Simulation summary

Crystal & Space group & System & Functional & Remark & Result & experiment \\
\hline
AlPd6Te & P4/mmm & - & r2SCAN-L & - & DOS near EF (about ±0.2 eV) 0.604 states/eV per atom & - \\
ScTa₄Fe₅ & P4/mmm, no. 123 & - & HSE06 & - & DOS near EF (about ±0.2 eV) 0.278 states/eV per atom; spin polarisation in the vicinity of the Fermi level 59.25 %; maximum site-projected spin moment 1.988 Bohr magnetons & - \\
La₄InSnGe₄ & P4/m, no. 83 & - & PBEsol & - & calculated energy gap 0.00 eV & - \\
Ba2Li6In & P-3m1 & +3% uniaxial strain along [0001] & r2SCAN+D3(BJ)-ATM & doubtful: the k-mesh, or the interpolation on it, may be too coarse & DOS near EF (about ±0.2 eV) 0.497 states/eV per atom & - \\
Ta₇Ni & Im-3m, no. 229 & - & PBEsol & - & DOS near EF (about ±0.2 eV) 1.037 states/eV per atom; modulus of rigidity (Hill average) 63.38 GPa; E_Hill 172.6 GPa; elastic tensor component C11 293.8 GPa; elastic tensor component C12 165.9 GPa; elastic tensor component C44 63.00 GPa & - \\
Ba₂LiAg₃In₄ & P-4m2, no. 115 & - & PET-OMat-S (machine-learned potential) & - & atomic volume 27.9 Å3/atom & - \\
C4H8N2O2Se & P-1 & - & PET-MAD-S 1.6+D3(BJ) (machine-learned potential) & - & atomic volume 9.7 Å3/atom & - \\
L10 NiFe & P4/mmm, no. 123 & +3.38% shear, axes [001] and [100] & r2SCAN & - & total magnetic moment per atom 1.76 μ_B/atom & unstrained Fe0.5Ni0.5 (alloy, Fm-3m): saturation moment per atom 1.65 μB (magnetisation) \\
TaCr₃Al₂C₂ & P3m1, no. 156 & - & r2SCAN & - & calculated energy gap 0.00 eV & - \\
BiNi₂GaO₆ & R3, no. 146 & biaxially strained by -1.2% in the (11-20) plane & HSE06 & - & lattice parameter a 5.101 angstrom; lattice parameter c 13.81 angstrom; crystallographic density Dx 7.793 g/cm^3; ⟨dNN⟩ 1.933 angstrom; shortest Ni–X distance (X in the first shell) 1.840 angstrom; distance from Ni to its farthest first-shell neighbor 2.175 angstrom & - \\
Au₅AgP & P4/mmm, no. 123 & - & r2SCAN & - & crystallographic density Dx 14.93 g/cm^3; ⟨dNN⟩ 2.682 angstrom; lattice parameter a 4.232 angstrom; lattice parameter c 6.977 angstrom; first-shell ⟨d⟩ at the Au site 2.798 angstrom & - \\
Pd₁₀AlGaAs₂ & I4/mmm, no. 139 & - & r2SCAN & - & atomic volume 15.4 Å3/atom & - \\